Calculated properties

ScGe$_{2}$InTe$_{5}$ in No. 156 by optPBE-vdW → V/N 30.4 Å3/atom
MnCo4Te6 in R-3, -1% biaxial strain in the (0001) plane by DFT (PBEsol) (remark: not the ground state) → unit-cell parameter a 6.639 Å, lattice parameter c 15.92 Å, calculated density 8.658 g cm⁻³, average distance from each atom to its closest neighbor 2.544 Å, smallest first-neighbour distance of tellurium 2.533 Å, distance from tellurium to the furthest atom in its first coordination sphere 2.637 Å
Hf$_{5}$SnN$_{8}$ in No. 216 by DFT (PBEsol) → elastic stiffness coefficient c$_{44}$ 120.1 GPa, VRH Poisson's ratio 0.300, longitudinal sound speed in the polycrystalline material 5.873 km/s, transverse acoustic velocity v$_{T}$ in polycrystalline form 3.139 km/s, θ$_{D}$ from elastic constants 443.1 K
InAlPAs in No. 8 by hybrid DFT (HSE06) → calculated minimum direct band gap 1.922 eV
Cu$_{4}$ZrSnS$_{6}$ in No. 8 by rSCAN → calculated band gap 0.25 eV
In3AlP3Sb in Pm by EV93 → hole conductivity effective mass (directional harmonic mean) 0.184 m_0
Ag$_{2}$SnGeSi$_{2}$P$_{6}$ in No. 1, P1 order with 43% unlike pairs by DFT (r2SCAN) → V/N 21.0 Å3/atom
HfZr$_{2}$NbO$_{8}$ in No. 139 by DFT (LDA) (remark: doubtful: a missing or small moment may come from starting with too little spin, or none) → density of states within about 0.4 eV of the Fermi energy 0.393 states/eV per atom
chlorine in No. 64 by DD-RSH-CAM → calculated band gap 6.58 eV
VCrP in P-62m by MACE-MPA-0 (machine-learned potential) (remark: without LO-TO splitting) → top zone-centre optical mode 432 cm^-1
Ru$_{2}$PdNi$_{3}$GeSi$_{2}$ in No. 38, Amm2 order with 67% unlike pairs by SOGGA → density of states within about 0.4 eV of the Fermi energy 0.609 states/eV per atom
In$_{5}$GaAlP$_{7}$ in No. 160, +2.4% biaxial strain in the (0001) plane, other dimensions held by DFT (r2SCAN) → average distance from each atom to its closest neighbor 2.506 Å, smallest first-neighbour distance of aluminum 2.373 Å, distance from aluminum to the furthest atom in its first coordination sphere 2.510 Å
Co$_{2}$Te in No. 63 by rVV10 → enthalpy of formation 0.01 eV atom⁻¹
Bi$_{2}$ScSbTe$_{6}$ in No. 6 by r2SCAN+rVV10 → enthalpy of formation -0.52 eV atom⁻¹
CsRhS$_{2}$ in No. 160 by MACE-MPA-0 (machine-learned potential) → bulk elastic modulus 65 GPa
RhTeCl in No. 12 by rev-vdW-DF2 → hole conductivity effective mass (directional harmonic mean) 1.009 m_0
MnCoSi in No. 189 by DFT (r2SCAN) → density of states within about 0.2 eV of the Fermi energy 0.452 states/eV per atom, spin polarization P close to the Fermi level -27.85 %, largest atomic spin magnetic moment 3.179 μ_B [measured: MnCoSi (Pnma): ordered moment = 2.2 μB (for Mn, roughly, in the non-collinear state)]
Cr$_{2}$Rh$_{3}$ in No. 139 by PET-OMat-S (machine-learned potential) → V/N 13.8 Å3/atom
Zn₄Cd₆SeSTe₈ in P1, No. 1, biaxially strained by +0.5% in the (001) plane by DFT (r2SCAN) → distance from sulfur to the furthest atom in its first coordination sphere 2.604 Å, out-of-plane strain ε$_{⊥}$ for the (001) orientation -0.547 %
CoNiInSb in No. 51 by DFT (LDA) (remark: doubtful) → lowest q = 0 optical phonon frequency ν$_{opt}$ (minus sign if imaginary) 63.37 cm^-1
Mg$_{2}$CuAlSe$_{4}$ in No. 82, at 6 GPa by GLLB-SC → hole conductivity effective mass (directional harmonic mean) 0.652 m_0
HfZr$_{3}$Pb$_{2}$As$_{2}$ in No. 187 by DFT (PBEsol) → calculated band gap 0.00 eV
Sn$_{3}$PbO$_{8}$ in No. 6, +2% biaxial strain in the (001) plane, other dimensions held by DFT (r2SCAN) → average distance from each atom to its closest neighbor 2.125 Å, smallest first-neighbour distance of tin 2.084 Å, distance from tin to the furthest atom in its first coordination sphere 2.365 Å
AlAsSSe3 in P1 by MACE-MPA-0+D3(BJ) (machine-learned potential) → shear modulus (VRH average) 12.22 GPa, Hill Young's modulus E$_{H}$ 31.12 GPa, VRH Poisson's ratio 0.274, longitudinal sound speed in the polycrystalline material 3.092 km/s, transverse acoustic velocity v$_{T}$ in polycrystalline form 1.726 km/s, θ$_{D}$ from elastic constants 195.6 K